Computed values

DFT (PBEsol) predicts that L10 NiCu in P4/mmm (+1% axial strain in the [110] direction) has an atomic volume of 10.8 Å^3/atom.

DFT (PBE) gives BVO in P2/m an atomic volume of 13.3 Å^3/atom. Experiment gives BiVO4 (Pbcn) a volume of 13.51 Å³/atom (diffraction).

PBE+U+D3(BJ) predicts that NaCu₃OS in R3m has an atomic volume of 18.0 Å^3/atom.

DFT (PBE) gives WMo in Cmmm ((010) biaxial strain, ε = +3%) an atomic volume of 16.5 Å^3/atom.